Within PET-OMat-S+D3(BJ) (machine-learned potential), GaTeCl (Pnnm) is found to have a cell volume per atom of 28 Å3/atom. Experimentally, it has a volume of 28.80 Å³/atom (diffraction).
Within PBE+D3(BJ), a neutral missing magnesium atom (site 2 of 3) in Mg5ZnO6 (#10) (supercell size: 24 atoms) is found to have a total spin moment per cell of 1.999 μB and a maximum site-projected spin moment of 0.242 μB.